Relaxed structures from a DFT study of Ni on Zr's site in Pb2ZrTiO6 (R3m)

They can include metastable forms and reference structures, such as a clean host or a free molecule. Learned potentials proposed many of the starting structures, and made any amorphous part.

A periodic cell (NiO36Pb12Ti6Zr5, charge -2, net moment 2 μB), relaxed in HSE06:
60
Lattice="5.7339 -6.621 -4.7477 -2.867 8.2762 -4.7477 5.7339 6.621 4.7477" pbc="T T T"
O 4.167 2.399 -7.601
Ti 2.911 1.676 -6.234
O 4.262 0.831 -5.306
O 2.812 3.298 -5.299
O 4.316 5.736 -5.309
O 7.111 5.725 -5.315
O 1.438 5.819 -5.291
O 5.706 -1.726 -5.248
Pb 0.116 3.23 -4.753
Pb 2.936 -1.623 -4.711
Pb 5.795 3.377 -4.742
Zr 5.787 0.011 -3.882
Zr 2.875 4.986 -3.854
Zr 8.672 5.014 -3.934
O 7.229 -0.941 -2.853
O 4.226 -0.814 -2.889
O 5.722 1.746 -2.863
O 1.326 4.071 -2.873
O 4.383 4.108 -2.862
O 7.104 4.074 -2.915
O 2.786 6.734 -2.87
O 7.193 9.036 -2.879
O 1.451 9.062 -2.898
O 8.48 6.681 -2.836
O 4.182 9.075 -2.844
Pb 0.095 7.062 -2.551
Pb 6.042 -3.367 -2.476
Pb 8.697 1.874 -2.454
Pb 5.963 6.654 -2.466
Pb 2.907 1.532 -2.334
Ti 2.875 -1.735 -1.476
Ti 8.601 -1.587 -1.458
Ti 5.741 3.321 -1.504
Ti 0.029 3.367 -1.493
Ti 2.941 8.241 -1.475
O 2.926 -0.03 -0.566
O 1.365 2.449 -0.563
O 10.041 2.424 -0.576
O 7.184 2.502 -0.59
O 5.766 4.97 -0.586
O 1.404 7.477 -0.584
O 7.13 7.485 -0.567
O 2.797 9.908 -0.578
O 8.601 -0.052 -0.521
O 4.358 2.515 -0.541
O 4.272 7.469 -0.532
O 4.372 12.429 -0.48
Pb 5.512 0.073 -0.025
Pb 0.084 0.207 -0.018
Pb 2.876 4.753 0.032
Ni 2.811 1.636 0.765
Zr 8.555 1.675 0.892
Zr 5.736 6.557 0.899
O 5.71 8.331 1.848
O 2.842 3.347 1.852
O 8.629 3.429 1.868
O 4.213 5.674 1.885
O 7.281 5.794 1.891
O 4.296 10.604 1.897
Pb 5.285 3.046 2.182

A periodic cell (NiO36Pb12Ti6Zr5, charge -3, net moment 1 μB), relaxed in HSE06 with forces of up to 0.13 eV/Å left:
60
Lattice="5.7339 -6.621 -4.7477 -2.867 8.2762 -4.7477 5.7339 6.621 4.7477" pbc="T T T"
O 4.247 2.459 -7.628
Pb 3.247 4.732 -7.272
Ti 2.788 1.585 -6.201
O 4.316 0.854 -5.307
O 2.936 3.297 -5.305
O 4.32 5.759 -5.292
O 7.127 5.772 -5.277
O 5.686 -1.746 -5.193
O 1.367 5.824 -5.223
Pb 5.682 3.297 -4.716
Pb 2.737 8.34 -4.687
Zr 5.716 -0.025 -3.868
Zr 2.752 4.9 -3.895
Zr 8.572 4.999 -3.824
O 4.142 -0.852 -2.855
O 5.687 1.742 -2.857
O 4.385 4.117 -2.887
O 7.093 4.055 -2.85
O 2.983 6.644 -2.884
O 1.43 8.967 -2.92
O 4.204 9.063 -2.885
O 7.22 -0.858 -2.839
O 1.356 4.025 -2.783
O 8.652 6.737 -2.81
O 7.235 9.048 -2.78
Pb -0.046 7.093 -2.524
Pb 8.58 1.664 -2.372
Pb 5.435 6.534 -2.441
Pb 2.827 1.64 -2.289
Pb 2.863 11.533 -2.342
Ti 2.893 -1.699 -1.476
Ti 5.709 3.281 -1.465
Ti -0.02 3.372 -1.473
Ti 2.802 8.247 -1.518
Ti 8.587 -1.671 -1.444
O 2.769 -0.036 -0.58
O 8.569 -0.013 -0.554
O 4.288 2.497 -0.565
O 7.128 2.465 -0.559
O 9.98 2.461 -0.559
O 5.701 4.939 -0.574
O 1.34 2.437 -0.53
O 1.377 7.443 -0.518
O 7.252 7.417 -0.451
O 4.437 7.484 -0.536
O 2.975 10.026 -0.505
O 4.269 12.438 -0.549
Pb 0.267 0.132 -0.024
Pb 5.475 9.814 -0.016
Pb 2.837 4.823 0.088
Pb 8.568 4.935 0.06
Ni 2.897 1.695 0.816
Zr 8.651 1.61 0.91
Zr 5.692 6.592 0.902
O 2.746 3.413 1.896
O 8.535 3.376 1.894
O 4.189 5.689 1.891
O 7.195 5.674 1.879
O 5.678 8.32 1.915
O 4.352 10.667 1.906

A periodic cell (NiO36Pb12Ti6Zr5, charge -4), relaxed in HSE06 with forces of up to 0.10 eV/Å left:
60
Lattice="5.7339 -6.621 -4.7477 -2.867 8.2762 -4.7477 5.7339 6.621 4.7477" pbc="T T T"
O 3.895 2.691 -7.574
Ti 2.845 1.696 -6.208
O 4.279 0.844 -5.3
O 4.316 5.739 -5.281
O 7.138 5.705 -5.3
O 1.409 5.772 -5.308
O 5.726 -1.754 -5.206
O 2.818 3.286 -5.225
Pb 5.744 3.335 -4.84
Pb 2.875 -1.584 -4.727
Pb 0.019 3.28 -4.736
Zr 5.791 -0.005 -3.892
Zr 8.633 5.048 -3.881
Zr 2.851 5.026 -3.846
O 4.224 -0.849 -2.914
O 5.776 1.742 -2.891
O 1.339 4.056 -2.884
O 2.734 6.769 -2.872
O 8.715 6.751 -2.869
O 7.218 -0.872 -2.805
O 7.161 4.099 -2.847
O 4.369 4.156 -2.844
O 4.308 8.993 -2.846
O 7.106 8.962 -2.787
O 1.795 9.311 -2.822
Ni -0.023 9.43 -2.776
Pb 6.003 -3.33 -2.481
Pb -0.011 6.906 -2.521
Pb 5.749 6.861 -2.47
Pb 8.584 1.697 -2.425
Pb 2.885 1.628 -2.291
Ti 5.783 3.393 -1.567
Ti 2.892 -1.762 -1.532
Ti 8.595 -1.639 -1.496
Ti -0.045 3.393 -1.526
Ti 2.886 8.282 -1.482
O 2.858 -0.097 -0.69
O 1.357 2.476 -0.683
O 4.384 2.518 -0.665
O 8.607 -0.017 -0.577
O 10.055 2.414 -0.589
O 7.173 2.462 -0.596
O 5.753 4.935 -0.557
O 4.34 7.445 -0.614
O 7.159 7.403 -0.583
O 4.335 12.365 -0.573
O 1.44 7.504 -0.55
O 2.915 9.912 -0.513
Pb 0.382 0.312 -0.098
Pb 5.383 0.303 -0.068
Pb 2.876 4.394 -0.008
Zr 8.609 1.631 0.853
Zr 5.677 6.559 0.867
O 8.612 3.41 1.805
O 7.236 5.726 1.82
O 5.689 8.318 1.82
O 4.231 5.671 1.912
O 4.337 10.626 1.876
O 2.779 3.413 1.966
Pb 5.556 3.221 2.305

A periodic cell (NiO36Pb12Ti6Zr5, charge -3, net moment 1 μB), relaxed in HSE06 with forces of up to 0.13 eV/Å left:
60
Lattice="5.7339 -6.621 -4.7477 -2.867 8.2762 -4.7477 5.7339 6.621 4.7477" pbc="T T T"
O 3.981 2.612 -7.55
Ti 2.901 1.651 -6.204
O 5.762 -1.618 -5.351
O 4.276 0.87 -5.268
O 2.843 3.315 -5.262
O 7.105 5.699 -5.328
O 1.343 5.763 -5.267
O 4.284 5.816 -5.282
Pb 0.033 3.331 -4.776
Pb 5.78 3.29 -4.785
Zr 5.729 -0.041 -3.883
Zr 2.925 4.98 -3.888
Zr 8.602 5.036 -3.88
O 4.185 -0.888 -2.887
O 5.803 1.724 -2.89
O 4.418 4.125 -2.859
O 7.172 4.051 -2.865
O 1.324 4.171 -2.9
O 8.655 6.752 -2.87
O 4.318 8.92 -2.926
O 7.24 -0.791 -2.834
O 2.733 6.686 -2.838
O 7.123 9.005 -2.792
O 1.79 9.136 -2.817
Ni 0.086 9.788 -2.832
Pb 5.983 -3.45 -2.5
Pb 8.36 1.601 -2.469
Pb 0.211 6.452 -2.475
Pb 5.775 6.901 -2.477
Pb 2.894 1.608 -2.191
Ti 2.914 -1.729 -1.523
Ti 8.595 -1.638 -1.491
Ti -0.09 3.291 -1.55
Ti 5.74 3.394 -1.515
Ti 2.864 8.281 -1.46
O 1.319 2.533 -0.67
O 2.784 -0.109 -0.626
O 8.623 -0.002 -0.612
O 7.145 2.422 -0.595
O 4.369 2.549 -0.64
O 10.014 2.538 -0.568
O 4.354 7.438 -0.623
O 7.169 7.414 -0.569
O 4.248 12.411 -0.623
O 5.801 4.938 -0.53
O 1.437 7.516 -0.529
O 2.953 9.913 -0.527
Pb 0.42 0.161 -0.027
Pb 5.564 0.201 0.02
Pb 2.834 4.494 -0.014
Pb 8.502 5.031 -0.002
Zr 8.642 1.645 0.838
Zr 5.652 6.614 0.87
O 8.482 3.397 1.832
O 7.197 5.75 1.824
O 5.669 8.398 1.833
O 4.427 10.809 1.825
O 2.592 3.449 1.939
O 4.237 5.611 1.874
Pb 5.731 3.339 2.322

A periodic cell (NiO36Pb12Ti6Zr5, charge -1, net moment 3 μB), relaxed in HSE06 with forces of up to 0.13 eV/Å left:
60
Lattice="5.7339 -6.621 -4.7477 -2.867 8.2762 -4.7477 5.7339 6.621 4.7477" pbc="T T T"
O 4.201 2.398 -7.631
Ti 2.897 1.679 -6.228
O 4.269 0.825 -5.315
O 2.817 3.302 -5.301
O 4.31 5.746 -5.328
O 7.101 5.713 -5.343
O 1.432 5.845 -5.283
O 5.719 -1.735 -5.246
Pb 5.788 3.378 -4.758
Pb 2.944 -1.614 -4.716
Pb 0.114 3.232 -4.733
Zr 5.795 0.016 -3.875
Zr 8.668 5.002 -3.935
Zr 2.878 4.994 -3.848
O 1.349 9.086 -2.975
O 7.248 -0.966 -2.866
O 4.236 -0.808 -2.875
O 5.743 1.748 -2.857
O 1.341 4.07 -2.861
O 4.387 4.122 -2.861
O 7.102 4.087 -2.906
O 8.485 6.684 -2.853
O 2.787 6.761 -2.875
O 4.145 9.1 -2.853
O 7.203 9.05 -2.865
Pb 5.966 -3.353 -2.467
Pb 5.982 6.598 -2.46
Pb 0.059 7.006 -2.529
Pb 2.896 1.546 -2.362
Pb 8.684 1.891 -2.441
Ti 2.867 -1.723 -1.476
Ti 5.739 3.309 -1.494
Ti 0.031 3.353 -1.475
Ti 2.963 8.22 -1.465
Ti 8.588 -1.559 -1.448
O 10.045 2.435 -0.563
O 7.188 2.51 -0.579
O 5.768 4.973 -0.583
O 1.411 7.469 -0.597
O 7.154 7.476 -0.56
O 2.79 9.911 -0.597
O 2.89 0.038 -0.546
O 8.591 -0.049 -0.507
O 1.408 2.423 -0.54
O 4.348 2.514 -0.535
O 4.27 7.469 -0.514
O 4.36 12.44 -0.489
Pb 5.531 0.069 -0.045
Pb 0.086 0.176 -0.014
Pb 2.886 4.776 -0.003
Ni 2.825 1.638 0.789
Zr 8.561 1.68 0.917
Zr 5.738 6.551 0.913
O 2.817 3.24 1.758
O 8.626 3.438 1.898
O 4.211 5.634 1.876
O 7.285 5.792 1.9
O 5.725 8.325 1.863
O 4.309 10.608 1.902
Pb 5.363 3.084 2.202

A periodic cell (NiO36Pb12Ti6Zr5, charge -1, net moment 1 μB), relaxed in HSE06:
60
Lattice="5.7339 -6.621 -4.7477 -2.867 8.2762 -4.7477 5.7339 6.621 4.7477" pbc="T T T"
O 4.149 2.375 -7.611
Ti 2.897 1.68 -6.217
O 4.271 0.82 -5.304
O 2.822 3.305 -5.287
O 4.318 5.739 -5.342
O 7.092 5.714 -5.336
O 1.428 5.856 -5.266
O 5.738 -1.747 -5.235
Pb 5.787 3.381 -4.769
Pb 2.947 -1.595 -4.706
Pb 0.127 3.231 -4.71
Zr 5.807 0.018 -3.876
Zr 8.67 4.998 -3.942
Zr 2.883 5.008 -3.846
O 1.274 9.134 -3.049
O 7.262 -0.982 -2.868
O 4.243 -0.785 -2.864
O 5.774 1.753 -2.879
O 4.407 4.143 -2.881
O 7.122 4.087 -2.91
O 8.467 6.672 -2.851
O 2.78 6.782 -2.872
O 4.112 9.109 -2.855
O 1.364 4.053 -2.847
O 7.171 9.04 -2.846
Pb 0.05 7.049 -2.551
Pb 6.005 -3.378 -2.478
Pb 2.904 1.557 -2.388
Pb 8.689 1.906 -2.428
Pb 5.995 6.587 -2.446
Ti 2.868 -1.73 -1.474
Ti 5.759 3.318 -1.51
Ti 0.034 3.351 -1.465
Ti 8.59 -1.526 -1.428
Ti 2.987 8.206 -1.441
O 4.367 2.517 -0.612
O 7.205 2.518 -0.576
O 5.78 4.978 -0.578
O 1.404 7.49 -0.614
O 2.785 9.908 -0.596
O 8.594 -0.032 -0.492
O 2.873 0.067 -0.522
O 1.433 2.417 -0.516
O 10.054 2.441 -0.544
O 4.28 7.471 -0.491
O 7.152 7.464 -0.54
O 4.374 12.463 -0.468
Pb 5.514 0.087 -0.045
Pb 0.066 0.151 0.002
Pb 2.879 4.734 -0.004
Ni 2.778 1.61 0.683
Zr 8.55 1.69 0.939
Zr 5.745 6.54 0.931
O 2.825 3.16 1.691
O 8.635 3.446 1.913
O 4.205 5.608 1.888
O 7.299 5.794 1.909
O 5.728 8.316 1.88
O 4.32 10.605 1.903
Pb 5.283 3.047 2.178

A periodic cell (NiO36Pb12Ti6Zr5, charge +6), relaxed in DD-RSH-CAM:
60
Lattice="5.7339 -6.621 -4.7477 -2.867 8.2762 -4.7477 5.7339 6.621 4.7477" pbc="T T T"
O 1.57 2.574 -7.503
Ti 2.749 1.636 -6.253
O 4.516 0.594 -5.522
O 3.134 3.284 -5.372
O 1.356 5.638 -5.312
O 7.06 5.69 -5.317
O 4.309 5.864 -5.175
O -1.393 6.041 -5.176
Pb 5.729 3.613 -4.926
Pb 2.914 -1.611 -4.808
Pb 0.115 3.221 -4.751
Zr 5.694 0.061 -3.784
Zr 2.902 4.879 -3.845
Zr 8.824 5.051 -3.82
O -1.11 8.679 -3.137
O 4.324 -1.047 -2.95
O 1.337 9.289 -3.039
O 1.82 3.352 -2.896
O 7.315 -0.851 -2.81
O 1.727 -0.307 -2.761
O 7.199 3.959 -2.781
O 4.525 4.39 -2.797
O 2.205 6.626 -2.839
O 8.415 6.714 -2.796
O 4.178 8.952 -2.79
O 5.025 1.674 -2.683
O -1.087 4.248 -2.738
Pb 5.741 -3.424 -2.473
Pb 5.868 6.584 -2.5
Pb 8.64 1.725 -2.397
Pb 0.328 7.378 -2.266
Pb 2.848 1.608 -2.193
Ti 5.887 3.495 -1.561
Ti 2.926 -1.811 -1.51
Ti -0.06 3.187 -1.493
Ti 8.539 -1.522 -1.294
Ti 3.108 8.37 -1.275
O 3.222 0.236 -0.594
O 8.707 0.046 -0.473
O 1.381 2.051 -0.515
O 6.993 2.382 -0.528
O 9.999 2.687 -0.467
O 0.715 4.775 -0.507
O 5.978 4.998 -0.507
O 4.373 7.445 -0.47
O 7.225 7.597 -0.45
O 1.461 7.742 -0.473
O 3.097 9.978 -0.453
O 3.797 2.858 -0.373
Pb 0.158 -0.028 -0.126
Pb 5.589 0.067 -0.061
Pb 2.605 4.531 0.354
Ni 2.804 1.592 0.689
Zr 5.718 6.573 0.923
Zr 8.524 1.669 0.968
O 4.139 5.396 1.678
O 2.47 2.981 1.823
O 8.359 3.474 1.931
O 5.428 8.301 2.018
Pb 5.43 3.138 2.217

A periodic cell (NiO36Pb12Ti6Zr5, charge +6), relaxed in DD-RSH-CAM with forces of up to 0.15 eV/Å left:
60
Lattice="5.7339 -6.621 -4.7477 -2.867 8.2762 -4.7477 5.7339 6.621 4.7477" pbc="T T T"
O 1.727 2.802 -7.604
Pb 2.853 4.751 -7.203
Ti 2.914 1.541 -6.212
O 1.399 5.531 -5.451
O 3.245 3.293 -5.43
O 4.299 0.472 -5.322
O 7.078 5.684 -5.275
O 4.263 6.011 -5.118
Pb 0.117 3.229 -4.891
Pb 5.819 3.476 -4.944
Pb 2.692 8.136 -4.763
Zr 2.947 4.801 -3.857
Zr 8.691 5.053 -3.786
Zr 5.673 0.046 -3.727
O 4.412 -1.241 -2.954
O 2.109 6.491 -2.976
O 1.877 3.317 -2.929
O 4.612 4.392 -2.859
O -1.064 8.352 -2.862
O 8.037 -3.384 -2.771
O 7.385 -0.716 -2.823
O 1.711 -0.234 -2.83
O 7.253 3.957 -2.767
O 8.303 6.754 -2.803
O -0.922 4.768 -2.721
O 4.253 8.966 -2.746
O 1.616 9.32 -2.712
O 5.007 1.616 -2.642
Pb 5.77 6.641 -2.528
Pb 8.574 1.697 -2.431
Pb 0.108 6.658 -2.211
Pb 2.862 1.596 -2.091
Ti 2.943 -1.782 -1.543
Ti 0.023 3.155 -1.497
Ti 5.784 3.527 -1.468
Ti 8.517 -1.558 -1.302
Ti 2.96 8.407 -1.298
O 3.231 0.027 -0.663
O 1.287 2.145 -0.577
O 9.999 2.778 -0.573
O 0.777 4.895 -0.592
O 1.288 7.691 -0.594
O 4.259 12.61 -0.586
O 8.74 0.045 -0.486
O 7.004 2.416 -0.525
O 3.921 3.062 -0.503
O 5.978 5.048 -0.513
O 4.226 7.364 -0.531
O 7.154 7.708 -0.538
O 3.094 9.913 -0.312
Pb 8.624 4.975 -0.105
Pb 0.187 -0.028 -0.024
Pb 2.675 4.596 0.346
Ni 2.825 1.521 0.911
Zr 8.453 1.7 0.877
Zr 5.704 6.675 0.854
O 4.239 5.418 1.696
O 8.273 3.497 1.862
O 5.346 8.486 1.87
Pb 5.686 3.394 2.362

A periodic cell (NiO36Pb12Ti6Zr5, charge +5, net moment 1 μB), relaxed in DD-RSH-CAM with forces of up to 0.12 eV/Å left:
60
Lattice="5.7339 -6.621 -4.7477 -2.867 8.2762 -4.7477 5.7339 6.621 4.7477" pbc="T T T"
O 1.604 2.565 -7.556
Ti 2.778 1.558 -6.278
O 3.195 3.301 -5.484
O 4.323 0.463 -5.404
O 1.325 5.626 -5.43
O 7.064 5.718 -5.26
Pb 5.764 3.436 -5.09
O 4.225 6.064 -5.119
Pb 2.765 8.157 -4.773
Zr 2.91 4.837 -3.968
Zr 8.685 5.037 -3.856
Zr 5.58 0.09 -3.762
O 4.194 -1.074 -2.984
O 2.097 6.51 -2.98
O 1.84 3.37 -2.941
O 7.212 3.93 -2.855
O 4.539 4.381 -2.94
O -1.012 8.382 -2.944
O 4.179 8.877 -2.905
O 7.218 -0.706 -2.844
O -0.902 4.673 -2.753
O 8.359 6.676 -2.784
O 1.608 9.307 -2.757
O 8.213 -3.257 -2.703
O 5.073 1.737 -2.667
Pb 5.662 -3.479 -2.572
Pb 5.708 6.551 -2.608
Pb 8.558 1.53 -2.47
Pb 0.091 6.643 -2.223
Pb 2.98 1.918 -1.999
Ti 2.916 -1.78 -1.643
Ti 5.871 3.486 -1.595
Ti -0.054 3.153 -1.528
Ti 8.536 -1.663 -1.364
Ti 2.941 8.405 -1.358
O 2.979 0.171 -0.859
O 5.947 5.064 -0.671
O 8.704 0.033 -0.603
O 6.995 2.429 -0.576
O 9.969 2.719 -0.565
O 0.71 4.971 -0.615
O 4.223 7.355 -0.641
O 1.29 7.739 -0.603
O 1.267 2.317 -0.506
O 3.91 3.108 -0.472
O 4.244 12.58 -0.547
O 7.208 7.634 -0.431
O 3.157 9.904 -0.38
Pb 0.4 -0.056 -0.101
Pb 8.53 4.949 -0.145
Pb 5.771 9.873 -0.14
Pb 2.581 4.637 0.343
Zr 5.672 6.626 0.785
Zr 8.56 1.57 0.864
Ni 2.857 1.635 0.953
O 4.097 5.521 1.616
O 8.375 3.335 1.901
O 7.052 5.679 1.857
O 5.392 8.42 1.886
Pb 5.827 3.556 2.198

A periodic cell (NiO36Pb12Ti6Zr5, charge +4), relaxed in DD-RSH-CAM:
60
Lattice="5.7339 -6.621 -4.7477 -2.867 8.2762 -4.7477 5.7339 6.621 4.7477" pbc="T T T"
Ti 2.725 1.631 -6.284
O 4.433 0.657 -5.643
O 3.098 3.264 -5.382
O 5.966 -1.807 -5.251
O 1.312 5.602 -5.318
O 7.036 5.642 -5.283
O 4.276 5.818 -5.289
Pb 2.903 -1.648 -4.767
Pb 5.668 3.465 -4.756
Pb 0.056 3.23 -4.736
Zr 5.726 -0.119 -3.886
Zr 2.848 4.903 -3.922
Zr 8.701 5.06 -3.906
O -1.139 8.83 -3.174
O 1.343 9.221 -3.083
O 4.311 -1.111 -2.93
O 4.967 1.62 -2.936
O 1.741 3.438 -2.927
O 2.14 6.608 -2.876
O 8.374 6.742 -2.887
O 7.285 -0.825 -2.802
O 1.758 -0.247 -2.834
O 7.112 3.949 -2.779
O -1.197 4.222 -2.817
O 4.462 4.367 -2.827
O 4.181 8.887 -2.81
O 7.287 9.19 -2.802
Pb 6.019 -3.407 -2.531
Pb 5.842 6.578 -2.505
Pb 8.62 1.752 -2.412
Pb 2.884 1.603 -2.26
Pb 0.258 7.426 -2.338
Ti 2.929 -1.807 -1.503
Ti -0.138 3.331 -1.506
Ti 5.792 3.448 -1.476
Ti 8.565 -1.488 -1.379
Ti 3.07 8.34 -1.327
O 3.159 0.102 -0.628
O 1.496 2.151 -0.601
O 6.982 2.35 -0.558
O 4.072 2.545 -0.562
O 8.658 0.011 -0.454
O 9.938 2.623 -0.523
O 4.308 7.39 -0.497
O 7.181 7.568 -0.528
O 1.402 7.674 -0.526
O 3.035 9.916 -0.47
O 4.296 12.65 -0.456
O 5.849 4.926 -0.447
Pb 0.177 0.021 -0.153
Pb 5.579 0.142 -0.141
Pb 2.791 4.713 -0.078
Ni 2.878 1.597 0.591
Zr 8.53 1.672 0.978
Zr 5.671 6.611 0.981
O 2.719 3.08 1.623
O 8.32 3.485 1.881
O 5.399 8.341 1.939
O 4.281 5.552 1.987
Pb 5.222 3.196 2.192

A periodic cell (NiO36Pb12Ti6Zr5, charge +4), relaxed in DD-RSH-CAM with forces of up to 0.14 eV/Å left:
60
Lattice="5.7339 -6.621 -4.7477 -2.867 8.2762 -4.7477 5.7339 6.621 4.7477" pbc="T T T"
O 1.634 2.726 -7.59
Pb 2.898 4.803 -7.218
Ti 2.785 1.55 -6.259
O 6.02 -1.63 -5.447
O 4.196 0.506 -5.436
O 3.209 3.263 -5.431
O 1.339 5.529 -5.442
O 7.072 5.675 -5.287
O 4.246 5.969 -5.182
Pb 5.648 3.24 -4.897
Zr 5.703 -0.115 -3.864
Zr 2.921 4.849 -3.887
Zr 8.52 5.02 -3.857
O 4.323 -1.232 -2.974
O 5.014 1.597 -2.967
O -1.003 4.732 -2.982
O -1.022 8.379 -2.965
O 1.739 -0.124 -2.893
O 1.852 3.369 -2.933
O 2.049 6.447 -2.935
O 8.277 6.757 -2.882
O 7.313 -0.756 -2.801
O 7.221 3.941 -2.763
O 4.534 4.383 -2.81
O 4.227 8.871 -2.801
O 1.646 9.262 -2.772
Pb 5.712 6.674 -2.524
Pb 8.5 1.687 -2.403
Pb -0.013 6.608 -2.297
Pb 2.93 1.623 -2.194
Ti 2.986 -1.728 -1.571
Ti -0.011 3.191 -1.456
Ti 8.546 -1.556 -1.373
Ti 5.719 3.461 -1.425
Ti 2.909 8.381 -1.338
O 3.201 0.009 -0.723
O 4.141 2.665 -0.653
O 4.192 12.659 -0.724
O 1.292 2.256 -0.588
O 6.993 2.319 -0.586
O 9.935 2.714 -0.562
O 7.076 7.633 -0.609
O 1.266 7.651 -0.606
O 8.676 0.005 -0.474
O 4.162 7.299 -0.549
O 5.861 4.939 -0.397
O 3.082 9.885 -0.366
Pb 0.255 -0.059 -0.065
Pb 5.679 0.015 -0.092
Pb 8.574 4.982 -0.124
Pb 5.689 10.015 -0.078
Pb 2.892 4.874 -0.043
Ni 2.926 1.537 0.792
Zr 8.544 1.674 0.918
Zr 5.668 6.761 0.906
O 8.248 3.482 1.808
O 5.32 8.549 1.848
O 2.646 3.253 1.955
O 4.388 5.606 1.963
Pb 5.681 3.503 2.31

A periodic cell (NiO36Pb12Ti6Zr5, charge +3, net moment 1 μB), relaxed in DD-RSH-CAM:
60
Lattice="5.7339 -6.621 -4.7477 -2.867 8.2762 -4.7477 5.7339 6.621 4.7477" pbc="T T T"
Pb 3.015 1.763 -9.355
O 4.297 2.186 -7.621
Pb 2.981 4.902 -7.141
Ti 2.908 1.661 -6.231
O 5.903 -1.754 -5.36
O 4.168 0.597 -5.379
O 3.054 3.296 -5.362
O 1.323 5.637 -5.277
O 7.031 5.609 -5.319
O 4.241 5.887 -5.281
Pb 2.866 -1.553 -4.808
Pb 5.751 3.325 -4.842
Zr 5.721 -0.112 -3.894
Zr 8.579 4.932 -3.891
Zr 2.977 4.942 -3.812
O 8.384 6.735 -2.97
O 7.309 9.267 -2.966
O 4.345 -1.231 -2.912
O 1.82 -0.161 -2.94
O 5.023 1.563 -2.907
O 7.182 3.868 -2.861
O -1.181 4.306 -2.903
O 4.575 4.296 -2.865
O 7.302 -0.769 -2.831
O 1.817 3.463 -2.83
O 2.693 6.683 -2.827
O 4.272 8.955 -2.832
O 1.541 9.213 -2.838
Pb 8.536 1.652 -2.474
Pb -0.077 6.707 -2.466
Pb 5.793 6.784 -2.522
Pb 2.912 1.624 -2.183
Ti 2.978 -1.706 -1.501
Ti -0.167 3.288 -1.535
Ti 5.706 3.419 -1.457
Ti 8.607 -1.574 -1.421
Ti 2.912 8.216 -1.427
O 3.147 0.003 -0.653
O 4.086 2.679 -0.654
O 7.056 7.625 -0.665
O 4.166 12.67 -0.668
O 1.208 2.056 -0.619
O 6.986 2.319 -0.614
O 9.88 2.666 -0.611
O 8.707 -0.02 -0.511
O 5.849 4.915 -0.452
O 4.226 7.34 -0.528
O 1.363 7.595 -0.52
O 3.026 9.912 -0.541
Pb 5.692 -0.015 -0.054
Pb 5.79 9.858 -0.07
Pb 2.943 4.914 -0.034
Ni 2.822 1.591 0.788
Zr 8.508 1.724 0.863
Zr 5.711 6.693 0.901
O 8.252 3.498 1.85
O 5.377 8.426 1.813
O 2.639 3.334 1.877
O 4.34 5.581 1.922
Pb 5.756 3.327 2.38

A periodic cell (NiO36Pb12Ti6Zr5, charge +2), relaxed in DD-RSH-CAM with forces of up to 0.12 eV/Å left:
60
Lattice="5.7339 -6.621 -4.7477 -2.867 8.2762 -4.7477 5.7339 6.621 4.7477" pbc="T T T"
O 4.542 2.514 -7.884
O 1.643 2.589 -7.57
Pb 3.271 4.776 -7.209
Ti 2.707 1.58 -6.191
O 4.235 0.761 -5.397
O 3.043 3.274 -5.287
O 1.438 5.693 -5.287
O 7.126 5.695 -5.337
O 4.402 5.757 -5.343
O 5.771 -1.769 -5.193
Pb 5.545 3.328 -4.787
Pb 2.971 -1.525 -4.731
Pb 2.885 8.314 -4.699
Zr 5.879 -0.101 -3.959
Zr 8.52 5.106 -3.937
Zr 2.781 4.909 -3.84
O 1.474 9.196 -2.953
O 5.26 1.719 -2.903
O 2.921 6.742 -2.873
O 8.589 6.807 -2.893
O 7.316 -0.902 -2.837
O 4.23 -0.754 -2.841
O 1.328 4.013 -2.824
O 7.088 4.01 -2.818
O 4.397 4.25 -2.793
O 4.3 9.066 -2.808
O 1.72 -0.318 -2.747
Pb -0.113 7.085 -2.609
Pb 5.426 6.562 -2.512
Pb 8.692 1.808 -2.407
Pb 3.279 1.195 -2.153
Ti -0.144 3.48 -1.695
Ti 5.864 3.407 -1.479
Ti 2.942 -1.856 -1.436
Ti 8.627 -1.487 -1.421
Ti 2.892 8.258 -1.404
O 1.846 2.135 -0.735
O 7.172 2.472 -0.573
O 10.082 2.485 -0.576
O 8.656 -0.002 -0.458
O 4.344 2.36 -0.518
O 5.757 4.919 -0.458
O 4.274 7.436 -0.54
O 7.115 7.516 -0.519
O 1.407 7.551 -0.53
O 2.979 9.899 -0.522
O 4.386 12.486 -0.451
O 3.194 -0.041 -0.4
Pb 0.191 0.244 -0.085
Pb 2.915 4.628 -0.118
Pb 5.575 9.859 -0.117
Ni 3.025 1.577 0.644
Zr 8.66 1.711 0.936
Zr 5.697 6.637 0.958
O 2.908 3.115 1.576
O 5.468 8.431 1.821
O 8.548 3.525 1.895
O 4.27 5.642 1.943
O 4.31 10.79 1.966
Pb 5.35 3.082 2.186
